Formula, Symmetry, Case, Theory, Remark, Mean atomic volume [Å^3/atom], experimental value
AlAsC2Mn4, P-6m2, in the ferromagnetic phase, GAM, doubtful: it relaxed to a cell whose proportions differ from the given one's by over 8%, 11.5, -
Ca2O8SeW, P2/c, uniaxial strain ε = +2.25% along [100], DFT-PBEsol, -, 12.7, -
MnNi6Zn, P-6m2, uniaxial strain ε = -1.2% along [1-100], DFT-PBEsol, -, 10.8, -
Hg3MnS2Te2, R-3m, -, DFT (r2SCAN), -, 23.8, -
Ru2As2TeSe, P-1, -, DFT-PBEsol, -, 18.6, -
IrNb, P4/mmm, "biaxial ε∥ = -1.6%, (100) plane", DFT (r2SCAN), -, 15.6, unstrained IrNb (P4/mmm): volume = 15.67 Å³/atom (diffraction)
BaBiBS4, C2/m, -, DFT (r2SCAN), -, 25.5, "volume = 24.76 Å³/atom (293 K, diffraction)"
Al6Se3S2, R-3m, -, DFT (r2SCAN), -, 21.7, -